DFT-PBEsol run on dicalcium stannate (Ca₂SnO₄) [#55], Cu_Ca defect, substituted fraction x = 1/8 (remark: doubtful) finished: calculated largest eigenvalue gap in the neighborhood of the Fermi level = 0.999 eV; vs measured: undoped Ca2SnO4 (Pbam): band gap 5.05 eV
hybrid DFT (HSE06) run on ZrFe₄Si₂ [#136], (100)-oriented surface, thickness t = 10.3 Å (remark: doubtful: it includes the strain energy of another functional's geometry) finished: γ_surf = 2.23 J/m2
SevenNet-0 (machine-learned potential) run on BaO₂F [#160], neutral Fᵢ defect, 32-site supercell, all Δμ = 0 relative to the elemental phases finished: E_f = -2.28 eV
r²SCAN+rVV10 run on CaZr2TeO8 [Cmmm], P substituting for O (next to 1 Ca, 1 O and 2 Zr), 12.5% P finished: net μ_spin per cell = 1 μ_B, highest spin magnetic moment among all atomic sites = 0.355 μ_B
M05-2X run on spinel mercury thioindate, neutral V_S defect, cell size N_atoms = 28 finished: calculated largest eigenvalue gap in the neighborhood of the Fermi level = 3.826 eV, calculated highest occupied to lowest unoccupied eigenvalue gap = 3.826 eV; vs measured: undoped HgIn2S4 (Fd-3m): band gap 1.67 eV (10 K, optical transmission)
DFT (r2SCAN) run on KGdTe₂ [#166], (10-10)-oriented surface, thickness t = 7.7 Å finished: conduction band minimum below the vacuum level = 4.02 eV
DFT (r2SCAN) run on Mg₅Pt₆In [#71], (001)-oriented surface, thickness t = 18.8 Å finished: average nearest-neighbor distance = 2.715 angstrom, distance between the top and bottom atomic planes of the slab = 17.32 angstrom, minimum interatomic distance = 2.616 angstrom
TM run on vanadium sesquisulfide (V₂S₃) [#167], (10-11)-oriented surface, thickness t = 9.3 Å (remark: doubtful: it includes the strain energy of another functional's geometry) finished: γ_surf = 1.06 J/m2
DFT-PBEsol run on BaAgSn [#129], (100)-oriented surface, thickness t = 7.3 Å finished: γ_surf = 0.66 J/m2
DFT-PBEsol run on Y2PtZn3 [Pmm2], Cd substituting for Zn (next to 2 Pt and 1 Zn), 1 in 24 finished: DOS near EF (about ±0.4 eV) = 0.635 states/eV per atom
hybrid DFT (HSE06) run on Pb5SSe3Te [Cm], neutral Pb vacancy (next to 2 S, 3 Se and 1 Te), 30-atom cell finished: calculated largest eigenvalue gap in the neighborhood of the Fermi level = 1.153 eV, calculated highest occupied to lowest unoccupied eigenvalue gap = 0.000 eV
hybrid DFT (HSE06) run on Ba₄PbAt₄, thin (001)-oriented layer, around 11 Å in thickness, indices relative to the ordered structure's axes finished: ionization potential (IP) = 3.31 eV
DFT-PBEsol run on SnHgS₂ [#164], (11-20)-oriented surface, thickness t = 7.3 Å finished: conduction band minimum below the vacuum level = 4.32 eV
HSE03 run on ScRhCuSi₂ [#119], neutral Cu_Rh defect, cell size N_atoms = 25 finished: DOS near EF (about ±0.4 eV) = 0.417 states/eV per atom
SevenNet-l3i5 (machine-learned potential) run on Ga4P3Sb [P1], Sn substituting for Sb, 1 in 4 finished: ΔE_sub = 0.24 eV
TASK run on sodium hexachloropalladate (Na₂PdCl₆) [#148], two-dimensional structure, 2L finished: conduction band minimum below the vacuum level = 6.05 eV
hybrid DFT (HSE06) run on YbPb [P4/mmm] (remark: doubtful: it includes the strain energy of another functional's geometry) finished: enthalpy of formation = -0.53 eV per atom; vs measured: formation enthalpy -116.9 kJ/mol (298 K, Knudsen effusion mass spectrometry)
rVV10 run on MgLa₂Co₂ [#127], (101)-oriented surface, thickness t = 8.7 Å (remark: doubtful: it includes the strain energy of another functional's geometry) finished: γ_surf = 1.06 J/m2
DFT-PBEsol run on Ir₅CoAl₄, thin (110)-oriented layer, approximately 8 Å thick, with Cu on the outermost Co sites finished: average nearest-neighbor distance = 2.525 angstrom, z_max − z_min of the atomic positions = 6.630 angstrom, shortest interatomic distance between a substituted site and the remainder of the film = 2.587 angstrom
SevenNet-0 (machine-learned potential) run on Sn₂ZrF₈ [#12] (remark: doubtful: it includes the strain energy of another functional's geometry) finished: enthalpy of formation = -2.89 eV per atom
r²SCAN+SOC run on RbLiHgF₆ [#149], neutral Liᵢ defect, 27-site supercell, all Δμ = 0 relative to the elemental phases finished: E_f = -6.46 eV
DFT (r2SCAN) run on RuIr₂NiAl₄ [#99], (110)-oriented surface, thickness t = 6.3 Å finished: E_vac − EF = 4.96 eV
optB88-vdW run on Ni₄AuIn [#216], neutral V_Ni defect, cell size N_atoms = 24 (remark: doubtful) finished: spin polarization around the Fermi energy = -13.05 %, net μ_spin per cell = 2.622 μ_B
DFT (LDA) run on Nb₅V [#12], (110)-oriented surface, thickness t = 9.2 Å finished: DOS near EF (about ±0.2 eV) = 1.414 states/eV per atom